Simulation summary

Mg2TiGeO6 (R3), +1% (0001) biaxial strain, out-of-plane dimension fixed
functional: DFT-PBE
remark: doubtful
hole mass (harmonic mean over directions): 1.652 m_e

Li2CdMn3O8 (R-3m)
functional: DFT-PBE
volume: 11.5 Å³ per atom

ScAlO3 (R32), +2.4% uniaxial strain along [0001]
functional: DFT-PBE
volume: 10.5 Å³ per atom
expt.: unstrained ScAlO3 (Pnma): volume = 9.30 Å³/atom (283 K, diffraction)

cubic AlF3
functional: BLYP
shear modulus (Hill average): 66.41 GPa
Young's modulus (Hill average): 164.2 GPa
elastic constant C11: 261.4 GPa
elastic constant C12: 24.92 GPa
elastic constant C44: 44.21 GPa

Ta2WMo3C6 (Cm)
functional: DFT-PBEsol
calculated band gap: 0.00 eV

PbCdSn2S4 (C2/m), -2.25% biaxial strain in the (100) plane
functional: MACE-MPA-0 (machine-learned potential)
energy relative to the unstrained cell: 4.431 meV/atom
mean in-plane stress, positive in tension: -1.241 GPa

Sc2InAl2N5 (R-3m), -1.2% biaxial strain in the (11-20) plane
functional: DFT-PBE
remark: doubtful
mean electron mass: 0.42 electron masses

K2SbNbO6 (Pmm2)
functional: DFT-PBEsol
mean electron mass: 0.25 electron masses

YLuTa2O8 (P2)
functional: DFT-PBEsol
volume: 11.8 Å³ per atom

cubic CsO4Cl (F-43m), +3.6% biaxial strain in the (111) plane, other dimensions held
functional: DFT-PBE
energy relative to the unstrained cell: 1.976 meV/atom
mean in-plane stress, positive in tension: 0.676 GPa

MoP2 (P6_3/mmc)
functional: DFT-PBEsol
energy of formation: 0.20 eV per atom

LiAgTaNbO6 (R3)
functional: SevenNet-0 (machine-learned potential)
bulk modulus: 102 GPa

MoSSe (P-6m2), -2.4% uniaxial strain along [1-100]
functional: LDA (VWN)
calculated smallest direct gap: 1.015 eV

NiAl5 (C2/m), -4.5% [100] uniaxial strain, lateral dimensions fixed
functional: DFT-PBE
density of states within about 0.2 eV of the Fermi level: 0.350 states/eV per atom
energy relative to the unstrained cell: 16.89 meV/atom
uniaxial stress, positive in tension: -8.665 GPa

corundum-type V2O3 (R-3c), spins alternating (10-10) planes
functional: DFT-PBE
volume: 9.9 Å³ per atom
expt.: V2O3 (R-3c): volume = 9.88 Å³/atom (diffraction)

Heusler TiCo2Sn
functional: DFT-PBEsol
mean Fermi velocity: 2.738 10⁵ m/s
largest spin moment on one atom: 1.011 μB
expt.: ordered moment = 1.03 μB (for Co, Moment per Co)